We ran DFT-PBEsol on Ag2PdF3Br (space group Amm2) (remark: without LO-TO splitting) and found that its ω_max(Γ) is 503 cm^-1.
When ScHfZnGa (space group P4mm) is calculated with MS0, the volume is 18.0 Å3/atom.
When Sc2NiSb (space group Amm2) is calculated with DFT (LDA), the volume is 18.8 Å3/atom.
We ran TPSS on zirconium germanate (space group Cmmm) (under biaxial strain of -0.75% in the (010) plane) and found that its volume is 11.3 Å3/atom. In experiments on unstrained ZrGeO4 (I41/a), the volume is 10.41 Å³/atom (diffraction).
We ran PET-OMat-S (machine-learned potential) on LaCuGa2Al (space group I-4m2) and found that its bulk modulus B0 is 79 GPa.
When Rb2AgCuTe2 (space group P-6m2) is calculated with DFT-r2SCAN, the direction-averaged hole mass mh (harmonic mean) is 0.192 m_0.
We ran r2SCAN+D3(BJ) on 4H-SnS2 (space group P63mc) (+1% biaxial strain in the (0001) plane) and found that its strain-induced change in total energy is 2.209 meV/atom and its average in-plane stress (tensile positive) is 1.555 GPa.
When Ga4Al2Sb3As3 (space group P-4m2) is calculated with DFT-r2SCAN, the volume is 25.8 Å3/atom.
We ran r2SCAN0 on LiSr4B3N6 (space group Im-3m) and found that its calculated band gap is 4.23 eV.
When In2P2S2Te5Se (space group P1) is calculated with DFT-PBEsol, the bulk modulus B0 is 20 GPa.
We ran SevenNet-0 (machine-learned potential) on Mg2Nb2S7 (space group C2/m) and found that its volume is 25.1 Å3/atom.
We ran DFT-PBEsol on BaRh2GaAs (space group I4mm) and found that its second-order elastic constant C33 is 68.23 GPa, its second-order elastic constant C44 is 49.92 GPa, its Voigt-Reuss-Hill Poisson ratio ν_VRH is 0.243, its polycrystalline P-wave velocity is 4.065 km s⁻¹, its polycrystalline transverse sound velocity is 2.368 km s⁻¹ and its Debye temperature from elastic wave velocities is 286.0 K.
We ran rVV10 on PN2F5 (space group P1) and found that its lowest ω_opt(Γ) (< 0 if imaginary) is 18.17 cm^-1.
We ran DFT-r2SCAN on InAl3Sb4 (space group Pmm2) (uniaxially strained by -0.8% along [100]) and found that its lowest ω_opt(Γ) (< 0 if imaginary) is 48.10 cm^-1, its average high-frequency dielectric constant is 11.08 and its directionally averaged long-wavelength refractive index is 3.328.
When TlSeO3F (space group P21/m) is calculated with DFT-PBEsol, the volume is 16.2 Å3/atom.
When Y3NiAg2 (space group C2/m) is calculated with DFT-r2SCAN, the DOS near EF (about ±0.4 eV) is 0.661 states/eV per atom and the maximum phonon frequency at Γ (simulation cell) is 173.2 cm^-1.
When Y4SeS5 (space group P-1) is calculated with DFT-PBEsol, the low-frequency dielectric constant is 16.7.
When titanium monosulfide (space group P63/mmc) (under biaxial strain of -2.4% in the (10-10) plane) is calculated with DFT-HSE06, the mean Fermi velocity ⟨vF⟩ is 3.466 10⁵ m/s, the strain-induced change in total energy is 13.84 meV/atom and the average in-plane stress (tensile positive) is -7.299 GPa.
We ran MACE-MPA-0 (machine-learned potential) on Sc2InTe (space group R3m) (remark: without LO-TO splitting) and found that its ω_max(Γ) is 195 cm^-1.
We ran rVV10 on Ba2Al2Se5 (space group P-3m1) and found that its effective mass of electrons is 0.24 m_0.
We ran DFT (LDA) on ZrPtS3Te (space group P3m1) (under biaxial strain of +0.5% in the (0001) plane) and found that its DOS near EF (about ±0.2 eV) is 0.239 states/eV per atom, its strain-induced change in total energy is 0.403 meV/atom and its average in-plane stress (tensile positive) is 0.737 GPa.
We ran DFT-PBEsol on Hf2TiN2 (space group R-3m) and found that its bulk modulus B0 is 207 GPa.
We ran GW (G₀W₀@HSE06) on Sr2YAgSe4 (space group P2/m) (at p = 4 GPa) and found that its calculated band gap is 1.88 eV.
We ran DFT-PBEsol on Sr2ZnS2F2 (space group P-4m2) and found that its second-order elastic constant C33 is 89.24 GPa, its second-order elastic constant C44 is 42.14 GPa, its Voigt-Reuss-Hill Poisson ratio ν_VRH is 0.264, its polycrystalline P-wave velocity is 5.110 km s⁻¹, its polycrystalline transverse sound velocity is 2.895 km s⁻¹ and its Debye temperature from elastic wave velocities is 362.0 K.
We ran RPA@r2SCAN on Cr3C (space group Immm) and found that its heat of formation is 0.05 eV/atom.
We ran r2SCAN+rVV10 on Ag2ZrCl6 (space group R-3) (under biaxial strain of +2% in the (0001) plane) and found that its volume is 24.7 Å3/atom.
We ran DFT-HSE06 on Pd2Tl3 (space group P-3m1) and found that its heat of formation is -0.29 eV/atom.
We ran DFT-r2SCAN on YZrP2 (space group R-3m) and found that its resistivity ρ at 300 K is 21.8 uOhm cm.
We ran DFT-PBEsol on CsKLi2Se2 (space group P4mm) and found that its effective mass of electrons is 0.27 m_0.
When AgYZn4 (space group P6/mmm) is calculated with HISS (remark: without LO-TO splitting), the ω_max(Γ) is 196 cm^-1.
We ran DFT-r2SCAN on Rh2PdZn3 (space group P4/mmm) (+1% biaxial strain in the (100) plane) (remark: without LO-TO splitting) and found that its ω_max(Γ) is 223 cm^-1.
We ran DFT-PBEsol on In2Al3N5 (space group R-3m) (-1% uniaxial strain along [11-20]) and found that its volume is 9.9 Å3/atom.